Simulation summary

| Formula | Space group | Case | Theory | Remark | Calculated E_g [eV] | experiment |
|---|---|---|---|---|---|---|
| rhombohedral SrLa₂HfO₆ | R3̄ | - | r²SCAN | - | 4.6 | - |
| ZnO | - | +1.2% biaxial strain in the (10-10) plane | HSE06 | - | 2.4 | unstrained ZnO (hexagonal, P63mc): band gap = 3.3 eV |
| BaSrNiSbO6 | F-43m | - | LDA | - | 0.0 | - |
| orthorhombic Ag₂InAsS₄ | Ama2 | - | HSE06 | doubtful: the cells may differ in a second way, such as a distortion that only some of them made, so their differences needn't come from the stated change | 2.4 | - |
| ScAl3N4 | P-43m | - | r2SCAN0 | - | 5.5 | - |
| IrMoO5 | Amm2 | at 2 GPa | MS1 | - | 0.0 | - |
| monoclinic SrN₆ | P2₁/m | on the lattice of BaN6 | PBEsol+D3 | - | 3.7 | - |
| tetragonal ScPt₂Cd | P4/mmm | - | r2SCAN-L | doubtful: it relaxed to a cell whose proportions differ from the given one's by over 8% | 0.0 | - |
| Ga4Te2SeS | Pm | -1% uniaxial strain along [010] | HSE06+D3 | - | 1.3 | - |
| W2B3 | Imm2 | +1% biaxial strain in the (100) plane, other dimensions held | r2SCAN-L | - | 0.0 | - |
| InGa₂TeSe₂ | - | 2D sheet, +3% uniaxial strain in its plane, at right angles to a shortest lattice vector | PBEsol | - | 1.0 | - |
| trigonal SrPbZn₂O₂S₂ | P3m1 | +2.4% uniaxial strain along [11-20], other dimensions held | HSE06 | - | 3.3 | - |
| hexagonal HfS₂ | P6₃/mmc | - | HSEsol | - | 1.0 | HfS2 (1T layered, P-3m1): band gap = 2.0 eV |
| tetragonal WSbBi | I4/mmm | - | HSE06 | - | 0.0 | - |
| tetragonal HfTiSn₄Al₆ | I4̄2m | on the lattice of HfTiGa4Al6 | HSE06 | - | 0.0 | - |
| Li5Si | P-62m | - | HSE06 | - | 0.0 | - |
| tetragonal Nb₅W₄Co | P4/mmm | -1.5% biaxial strain in the (100) plane | HSE06 | not the ground state; doubtful | 0.0 | - |
| trigonal Sn₂Mg₂SSe₃ | P3m1 | on the lattice of Pb2Mg2SSe3 | GW (G0W0 from HSE06) | - | 1.8 | - |
| cubic Lu₂Zr₂S₇ | Fd3̄m | - | MS0 | - | 0.8 | - |
| KGdTe4 | P4/nbm | - | MGGAC | - | 0.6 | - |
| orthorhombic Se | C222₁ | -3% uniaxial strain along [010] | HSE12 | - | 1.9 | unstrained Se (phase not stated): band gap = 1.86 eV (single crystal, indirect) |
| orthorhombic Ga₆AlN₃As₄ | Imm2 | - | HSE06 | - | 0.4 | - |
| rhombohedral CaMn₃SiGe₃O₁₂ | R3̄ | on the lattice of CaCu3SiGe3O12 | PBE0 | - | 4.0 | - |
| HfTa2AlC4 | P-1 | - | optB88-vdW | - | 0.0 | - |